Computed values

MACE-MPA-0 (machine-learned potential) predicts that In5PAs2Sb2 (R3m) (-1% biaxial strain in the (0001) plane) has a V/N of 31 Å³ per atom.

PBE predicts that V2CrB (Pnma) has a V/N of 11 Å³ per atom.

MS2 predicts that Mg3CdSe2Te2 (Pmmm) has a V/N of 24 Å³ per atom.

PET-MAD-S 1.6 (machine-learned potential) gives LaSc4Al2N7 (I4mm) a V/N of 12 Å³ per atom.

PET-OMat-S (machine-learned potential) gives FeTi2S2Se2 (C2/m) (20 GPa) a V/N of 14 Å³ per atom.

GFN1-xTB (tight binding) gives 24R-silicon carbide (R3m) a V/N of 11 Å³ per atom. In the lab, it shows a volume of 10.37 Å³/atom (24-layer polytype, diffraction).

PBE+D3(BJ) predicts that matlockite-type bismuth oxychloride has a V/N of 19 Å³ per atom. In experiments on BiOCl (P4/nmm), the volume is 18.59 Å³/atom (diffraction).

PBEsol predicts that TiMoN (I4_1md) has a V/N of 12 Å³ per atom.

PET-MAD-S 1.6 (machine-learned potential) gives In5P2As3 (Imm2) a V/N of 27 Å³ per atom.

PET-OMat-S (machine-learned potential) predicts that Cs2AgCrCl6 (P-3m1) has a V/N of 31 Å³ per atom.

MACE-MPA-0 (machine-learned potential) predicts that Ta2WGe6 (C222) has a V/N of 16 Å³ per atom.

MACE-MPA-0 (machine-learned potential) predicts that GaAl3O6 (R-3) (ordered R-3 structure with 50% unlike-atom pairs) has a V/N of 9 Å³ per atom.

PBE gives NiTi2 (Fm-3m) a V/N of 17 Å³ per atom. In experiments on NiTi2 (Fd-3m), the volume is 14.94 Å³/atom (diffraction).

PBE+D3(BJ) gives rock-salt RbBr (Fm-3m) a V/N of 40 Å³ per atom. As measured, it has a volume of 40.65 Å³/atom (diffraction).

PBEsol predicts that rutile vanadium dioxide has a V/N of 10 Å³ per atom. In the lab, it shows a volume of 9.77 Å³/atom (diffraction).

r2SCAN predicts that GaN (P63/mmc) has a V/N of 10 Å³ per atom. In the lab, GaN (P63mc) shows a volume of 11.52 Å³/atom (diffraction).

SevenNet-l3i5 (machine-learned potential) gives gadolinium orthogallate (GdGaO3) (C2/m) a V/N of 14 Å³ per atom.

MACE-MPA-0 (machine-learned potential) predicts that L10 FePt (P4/mmm) has a V/N of 14 Å³ per atom. In the lab, it shows a volume of 13.70 Å³/atom (diffraction).

r2SCAN gives CdSiN2 (P-6m2) a V/N of 13 Å³ per atom.

vdW-DF2 predicts that YScN2 (P4/mmm) (+1% uniaxial strain along [110]) has a V/N of 14 Å³ per atom.

WC gives ZrRuSiN (R3m) a V/N of 14 Å³ per atom.

PBEsol predicts that LuGaO3 (P63/mmc) has a V/N of 12 Å³ per atom.

PET-MAD-S 1.6 (machine-learned potential) predicts that Hf3Al3C5 (P6_3/mmc) (under biaxial strain of +1% in the (0001) plane) has a V/N of 12 Å³ per atom.

PBEsol gives B2 AuCd a V/N of 18 Å³ per atom. Measurements on AuCd (Pm-3m) find a volume of 18.30 Å³/atom (diffraction).

PBEsol predicts that Y2Sc2InN5 (I4/mmm) (under biaxial strain of -0.8% in the (001) plane) has a V/N of 13 Å³ per atom.

SevenNet-l3i5 (machine-learned potential) gives YC6 (Pm-3m) a V/N of 9 Å³ per atom.

PET-OMat-S (machine-learned potential) gives TiV2NbSi8 (Pmm2) (under biaxial strain of +2% in the (001) plane) a V/N of 14 Å³ per atom.

PBE predicts that HfZr2TiN4 (Pmm2) (-0.75% strain applied along the [100] axis) has a V/N of 11 Å³ per atom.

PET-OMat-S (machine-learned potential) predicts that tungsten ditelluride (WTe2) (Pa-3) has a V/N of 25 Å³ per atom.

LAK predicts that yttrium scandate (YScO3) (P3m1) has a V/N of 13 Å³ per atom.

PBEsol predicts that Al2AsSb (P-4m2) has a V/N of 26 Å³ per atom.

SevenNet-l3i5 (machine-learned potential) predicts that MnFe2Al (I4/mmm) (under biaxial strain of -0.75% in the (100) plane) has a V/N of 11 Å³ per atom.